Computed values

At the HSE06+D3(BJ) level, a two-dimensional structure of Bi$_{3}$SbTe$_{6}$ (space group Cm, monoclinic) (1-layer-thick film) shows an EA of 4.24 eV. At the PBE level, a sheet of CdI2-type GeI2 (space group P-3m1) (4 layers) shows a valence band maximum below the vacuum level of 5.78 eV. At the PBE level, substitutional lead on the barium site (site 1 of 2) in Zr$_{2}$HfBa$_{3}$O$_{9}$ (space group P4/mmm, tetragonal) (substitution level 1/6) shows a lattice parameter along the a axis of 4.221 angstrom, a lattice parameter c of 12.66 angstrom, a mean dopant–neighbour distance over the 12 closest atoms of 3.021 angstrom and a ΔV/V (per-atom volumes) of -0.230 %. According to PBE, substitutional indium on the cadmium site (next to 1 S and 3 Se) in ZnCdSSe (space group P3m1, trigonal) (substitution level 1/8) has a lattice parameter along the a axis of 4.103 angstrom, a lattice parameter c of 13.68 angstrom, a mean dopant–neighbour distance over the 4 closest atoms of 2.616 angstrom and a ΔV/V (per-atom volumes) of 1.041 %. At the BLYP level, the neutral silicon self-interstitial in Pt$_{2}$LaSi$_{2}$ (space group I4/mmm, tetragonal) (25-site supercell, all Δμ = 0 relative to the elemental phases) (remark: doubtful: it includes the strain energy of another functional's geometry) shows a formation energy E$_{f}$ of 5.06 eV. At the SevenNet-0 (machine-learned potential) level, a neutral Ga vacancy (site 3 of 3) in ScGa3Al2N6 (space group Cm) (36-atom cell, from the pure elements) shows a formation energy E$_{f}$ of 7.17 eV. At the SCC-DFTB (tight binding) level, a (001)-oriented 3C-Ag surface (10.4 Å thick layer) shows a calculated E$_{g}$ of 0.00 eV. As measured, bulk Ag (Fm-3m) has a band gap of 0 eV (a metal, no gap). According to PBEsol, a (110)-oriented Na$_{3}$Cl$_{2}$Br surface (space group I4/mmm, tetragonal) (11.4 Å thick layer) has a surface energy per unit area of 0.15 J/m2.